Q: What does DFT (LDA) give for the (010) surface of In3PAsSb (Cm) (4.4 Å film)?
A: The conduction band minimum below the vacuum level is 3.81 eV.

Q: What does DFT (LDA) give for a free-standing 2D crystal of 3R-molybdenum diselenide (R3m) (1 layer)?
A: The conduction band minimum below the vacuum level is 4.21 eV.

Q: What does rev-vdW-DF2 give for a free-standing 2D crystal of Sb$_{4}$SSe$_{3}$Te$_{2}$ (Cm) (1 layer) (remark: doubtful)?
A: The conduction band minimum below the vacuum level is 5.08 eV.

Task: estimate the optB88-vdW result for a (11$\bar{2}$0) slab of SnCdTe$_{2}$ (R$\bar{3}$m) (8.7 Å film).
Answer: conduction band minimum below the vacuum level 4.58 eV

In the lab, the (10-10) surface of GaN (P63mc) shows an electron affinity of 4.06 eV ((10-10) face, scanning tunnelling spectroscopy in vacuum).
Q: What does HSE06@PBE give for a (10$\bar{1}$0) slab of gallium nitride (5.6 Å film)?
A: The conduction band minimum below the vacuum level is 3.65 eV.

Task: estimate the HSE06@PBE result for a (010) slab of Tl$_{3}$AsSe$_{2}$S (Cm) (14.4 Å film).
Answer: conduction band minimum below the vacuum level 3.42 eV

Q: What does HSE06@PBE give for a free-standing 2D crystal of InGaSe$_{2}$ (Cm) (1 layer)?
A: The conduction band minimum below the vacuum level is 3.88 eV.

In experiments on the (110) surface of ZnSe (F-43m), the electron affinity is 4.12 eV ((110) face, photoemission ionisation energy minus band gap).
Task: estimate the DFT-PBEsol result for a (110) slab of zinc selenide (8.0 Å film).
Answer: conduction band minimum below the vacuum level 3.80 eV

Q: What does r2SCAN+rVV10 give for a free-standing 2D crystal of aluminum bromide (C2/m) (2 layers)?
A: The conduction band minimum below the vacuum level is 2.88 eV.

In experiments on GeS (Pnma), the electron affinity is 4.11 eV (photoemission ionisation energy minus band gap).
Q: What does HSEsol give for a (11$\bar{2}$0) slab of germanium monosulfide (R3m) (3.8 Å film)?
A: The conduction band minimum below the vacuum level is 3.75 eV.

Experimentally, SiO2 (phase not stated) has an electron affinity of 0.9 eV.
Q: What does DFT (r2SCAN) give for a (110) slab of silica (C222$_{1}$) (4.4 Å film)?
A: The conduction band minimum below the vacuum level is 2.36 eV.

Q: What does DFT-PBEsol give for a (11$\bar{2}$0) slab of GaAl$_{4}$Sb$_{5}$ (R3m) (8.7 Å film)?
A: The conduction band minimum below the vacuum level is 4.20 eV.

Task: estimate the hybrid DFT (HSE06) result for a (100) slab of Li$_{2}$ScInO$_{4}$ (I$\bar{4}$m2) (8.5 Å film).
Answer: conduction band minimum below the vacuum level 2.12 eV

Q: What does DFT-PBEsol give for a (100) slab of Sc$_{2}$AlN$_{3}$ (Cmc2$_{1}$) (5.3 Å film)?
A: The conduction band minimum below the vacuum level is 2.05 eV.

Task: estimate the DFT-PBE result for a sheet of PbO.
Answer: conduction band minimum below the vacuum level 2.01 eV

Q: What does PBE+D3(BJ) give for a free-standing 2D crystal of W$_{2}$S$_{3}$Se (Cm) (1 layer) (remark: doubtful)?
A: The conduction band minimum below the vacuum level is 3.87 eV.